Q: What does r2SCAN + spin-orbit coupling give for tetragonal Al2GeN4Zn [I-42m]?
A: The r2SCAN Eg w/ SOC is 3.37 eV.

Q: What does r2SCAN + spin-orbit coupling give for LiBiOS [Pca21]?
A: The r2SCAN Eg w/ SOC is 0.59 eV.

Task: estimate the r2SCAN + spin-orbit coupling result for monoclinic Cl3HgRb [C2/m].
Answer: r2SCAN Eg w/ SOC 3.16 eV

Q: What does r2SCAN + spin-orbit coupling give for monoclinic BeCl3Tl [C2/m]?
A: The r2SCAN Eg w/ SOC is 4.03 eV.

Q: What does r2SCAN + spin-orbit coupling give for ZnZrF6 [Fm-3m]?
A: The r2SCAN Eg w/ SOC is 6.76 eV.

Task: estimate the r2SCAN + spin-orbit coupling result for Cs4K2BiAs [P-6m2].
Answer: r2SCAN Eg w/ SOC 0.18 eV

Task: estimate the r2SCAN + spin-orbit coupling result for triclinic C21H14BrFO2S [P-1].
Answer: r2SCAN Eg w/ SOC 2.66 eV

Q: What does r2SCAN + spin-orbit coupling give for trigonal Ba3O9Sb2Sr [P-3m1]?
A: The r2SCAN Eg w/ SOC is 1.82 eV.

Task: estimate the r2SCAN + spin-orbit coupling result for rhombohedral BiLiSSe [R3m].
Answer: r2SCAN Eg w/ SOC 0.86 eV

Task: estimate the r2SCAN + spin-orbit coupling result for monoclinic BeO2Rb2 [P21/c].
Answer: r2SCAN Eg w/ SOC 3.42 eV

Q: What does r2SCAN + spin-orbit coupling give for vacancy-ordered double perovskite Cs2PtCl6 [Fm-3m]?
A: The r2SCAN Eg w/ SOC is 2.04 eV.
When it is measured, the optical gap is 2.16 eV (powder).

Task: estimate the r2SCAN + spin-orbit coupling result for monoclinic O3RhY [C2/c].
Answer: r2SCAN Eg w/ SOC 1.17 eV

Task: estimate the r2SCAN + spin-orbit coupling result for orthorhombic H4Li3Rh [Cmcm].
Answer: r2SCAN Eg w/ SOC 0.52 eV

Q: What does r2SCAN + spin-orbit coupling give for orthorhombic La2N5NbTi [Cmc21]?
A: The r2SCAN Eg w/ SOC is 0.57 eV.

Task: estimate the r2SCAN + spin-orbit coupling result for triclinic I4O20Rb2U3 [P-1].
Answer: r2SCAN Eg w/ SOC 1.92 eV

Q: What does r2SCAN + spin-orbit coupling give for rhombohedral AgBa3O6Sb [R-3c]?
A: The r2SCAN Eg w/ SOC is 2.54 eV.

Q: What does r2SCAN + spin-orbit coupling give for trigonal Ba2CaO3 [P-3m1]?
A: The r2SCAN Eg w/ SOC is 2.69 eV.

Q: What does r2SCAN + spin-orbit coupling give for hexagonal rubidium hexafluorogermanate [P63mc]?
A: The r2SCAN Eg w/ SOC is 7.28 eV.

Task: estimate the r2SCAN + spin-orbit coupling result for triclinic C12H16B2CaO6 [P-1].
Answer: r2SCAN Eg w/ SOC 4.43 eV

Task: estimate the r2SCAN + spin-orbit coupling result for rhombohedral InScSe2 [R-3m].
Answer: r2SCAN Eg w/ SOC 0.24 eV

Task: estimate the r2SCAN + spin-orbit coupling result for alpha-ethanedioic acid.
Answer: r2SCAN Eg w/ SOC 3.63 eV

Q: What does r2SCAN + spin-orbit coupling give for monoclinic GeSc2Te4 [C2/m]?
A: The r2SCAN Eg w/ SOC is 0.35 eV.

Q: What does r2SCAN + spin-orbit coupling give for monoclinic AgCsO8Tc2 [C2/m]?
A: The r2SCAN Eg w/ SOC is 2.21 eV.

Q: What does r2SCAN + spin-orbit coupling give for Bi10O12(SeO4)3 [C2]?
A: The r2SCAN Eg w/ SOC is 2.86 eV.

Q: What does r2SCAN + spin-orbit coupling give for tetragonal F7NiRb3 [P4/mbm]?
A: The r2SCAN Eg w/ SOC is 1.32 eV.

Task: estimate the r2SCAN + spin-orbit coupling result for rhombohedral LuAlO3 (LuAP) [R-3c].
Answer: r2SCAN Eg w/ SOC 6.01 eV

Task: estimate the r2SCAN + spin-orbit coupling result for triclinic GeK4Se6Si [P1].
Answer: r2SCAN Eg w/ SOC 2.14 eV

Q: What does r2SCAN + spin-orbit coupling give for tetragonal AgCr2O8Sc [I-4m2]?
A: The r2SCAN Eg w/ SOC is 0.79 eV.

Task: estimate the r2SCAN + spin-orbit coupling result for hexagonal H9SrTc [P63/mmc].
Answer: r2SCAN Eg w/ SOC 3.55 eV

Q: What does r2SCAN + spin-orbit coupling give for orthorhombic F6PbSr2 [Immm]?
A: The r2SCAN Eg w/ SOC is 4.94 eV.

Q: What does r2SCAN + spin-orbit coupling give for triclinic C15H10BrClO3S [P-1]?
A: The r2SCAN Eg w/ SOC is 3.31 eV.

Q: What does r2SCAN + spin-orbit coupling give for triclinic C16H12BF4FeNO2 [P-1]?
A: The r2SCAN Eg w/ SOC is 2.78 eV.